formula	space group	system	functional	remark	result	measured
Ga3ScO6	#146	-	rSCAN	-	average electron effective mass 0.33 mₑ	-
CaHfAl5Sb5	Cm	+1% biaxial strain in the (010) plane, other dimensions held	PBEsol	-	nearest-neighbor distance averaged over all atoms 2.821 Å; d_min(Sb–first shell) 2.699 Å; longest Sb–X distance (X = first-shell neighbor) 3.684 Å	-
Sn6S	P-31c	-	LDA	doubtful	density of states N(E) averaged over approximately EF ± 0.4 eV 0.503 states/eV per atom	-
K2Se3	#36	-	LDA	-	lattice constant a 7.373 Å; b lattice parameter 10.20 Å; c 7.270 Å; crystallographic density Dx 3.828 g/cc; nearest-neighbor distance averaged over all atoms 2.741 Å; d_min(K–first shell) 3.188 Å	a = 7.692, b = 10.408, c = 7.717 Å (diffraction, on the paper's own axes), density 3.31 g/cm³ (directly measured, not X-ray density)
AgI	F-43m	started as zinc blende	LDA	-	energy difference ΔE with respect to the wurtzite phase -0.04 meV per atom	-
orthorhombic tridymite (SiO2)	#20	+4.5% uniaxial strain along [010]	PBEsol	-	average electron effective mass 0.56 mₑ	SiO2 (amorphous): electron mass 0.5 m_e (film, tunnelling effective mass, thermally grown thin oxide, Fowler-Nordheim tunnelling)
Sc2PI3	P4/mmm	-	BLYP	-	calculated bandgap energy 0.00 eV	-
BaPd2P2	#139	started as C2/m	PBE	-	relative total energy (P4/mmm phase taken as zero) 32.90 meV per atom	-
Cd2HgSe3	P3m1	-	PBEsol	-	average volume per atom 28.5 Å3/atom	-
Ge2Sc2Se5	#164	-	LDA	-	average electron effective mass 0.22 mₑ	-
CuScF4	#166	-	r²SCAN	doubtful: it includes the strain energy of another functional's geometry	enthalpy of formation -3.09 eV/atom	-
Li3Ag	Fm-3m	-	PBE	-	enthalpy of formation -0.16 eV/atom	-